Simulation summary

With SevenNet-0 (machine-learned potential), we obtain for ordered MgTe0.25Se0.75 [R3m, #160] a volume of 28.6 Å³/atom. Calculations on 6H-SiC [P6_3mc, #186] (-1.6% biaxial strain parallel to (0001)) with mBJ yield a hole mass (harmonic mean over directions) of 0.697 m_e. Experiment gives unstrained SiC (6H, P63mc) a hole mass of 1 m_e (single overall value). With PBE, we obtain for Pb2ScTaS6 [C2/m, #12] (uniaxially strained by -0.5% along [100]) a longest distance from S to its first shell of neighbours of 2.577 Å and a mean transverse strain of 0.178 %. With PBE+D3(BJ), we obtain for ordered NbS1.5Se0.5 [P-6m2, #187] (P-6m2 ordering, 15% unlike pairs) (remark: doubtful) a density of states within about 0.4 eV of the Fermi level of 0.697 states/eV per atom. With PBE, we obtain for MnBi2P2I2 [R-3m, #166] (-1.5% biaxial strain parallel to (0001)) a magnetic moment of 0.70 μB/atom. With PBE, we obtain for ordered Hf0.5Ti0.5Si2 [F222, #22] a lattice constant a of 4.943 Å, a lattice constant b of 8.463 Å, a lattice constant c of 8.787 Å, a density of 6.120 g/cm³, a mean distance to the nearest neighbour of 2.601 Å and a shortest distance from Ti to its first shell of neighbours of 2.633 Å. With rev-vdW-DF2, we obtain for Ge2VSbTe5 [P3m1, #156] (uniaxially strained by +1% along [11-20]) a lattice constant a of 4.161 Å, a lattice constant c of 16.62 Å, a density of 6.329 g/cm³, a mean distance to the nearest neighbour of 2.869 Å, a shortest distance from Ge to its first shell of neighbours of 2.877 Å and a longest distance from Ge to its first shell of neighbours of 3.106 Å. Calculations on a sheet of VTe2 with PBEsol yield a mean in-plane Young's modulus of the sheet of 49.75 N/m and a largest spin moment on one atom of 0.282 μB. With PBE, we obtain for Ga2Al3P2As3 [Cm, #8] (+3.6% biaxial strain parallel to (001)) a lattice constant a of 21.48 Å, a lattice constant b of 4.137 Å, a lattice constant c of 5.466 Å, a density of 3.603 g/cm³, a mean distance to the nearest neighbour of 2.450 Å and a shortest distance from P to its first shell of neighbours of 2.419 Å. Calculations on Mg2CdZn2Te5 [Imm2, #44] ((010) biaxial strain, ε∥ = +1.5%, ε⊥ = 0) with PBEsol yield an energy relative to the unstrained cell of 4.155 meV/atom and a mean in-plane stress, positive in tension of 1.378 GPa. With GFN1-xTB (tight binding), we obtain for InGaAl5As7 [Cm, #8] (uniaxially strained by -2% along [010]) an energy relative to the unstrained cell of 1.947 meV/atom and a uniaxial stress, positive in tension of -1.428 GPa. Calculations on InBAsSb [R3m, #160] with PET-OMat-S (machine-learned potential) yield a formation energy of 0.16 eV/atom. With PBE, we obtain for a freestanding sheet of HfW2S3Se3 (biaxial strain ε∥ = +0.5%) an ionization potential of 5.63 eV. Calculations on ordered In0.5Al0.5P [P-4m2, #115] with PBE yield a bulk modulus of 71 GPa. Calculations on SnGe3O8 [C2/m] (+1% biaxial strain in the (001) plane, other dimensions held) with rigid-ion Morse (force field) yield an energy relative to the unstrained cell of 3.803 meV/atom and a mean in-plane stress, positive in tension of 5.975 GPa. With PBEsol, we obtain for SnO2 [Pccn, #56] a volume of 17.9 Å³/atom. Experimentally, SnO2 (P42/mnm) has a volume of 11.92 Å³/atom (diffraction).